rhombohedral germanium(II) telluride; SCAN; atomic volume 26.4 A^3/atom [experiment: GeTe (Fm-3m): volume = 27.27 Å³/atom (diffraction)]
hcp Cd in P63/mmc; MS2; calculated E<sub>g</sub> 0.00 eV [experiment: band gap = 0 eV (a metal, no gap)]